Benchmark for Ba9Nb2O(CN2)N8 (P-1)

Volume
- expt.: 20.44 Å³/atom (diffraction)
- calculated, DFT (r2SCAN): 20.58 Å³/atom
- calculated, r2SCAN+rVV10: 20.22 Å³/atom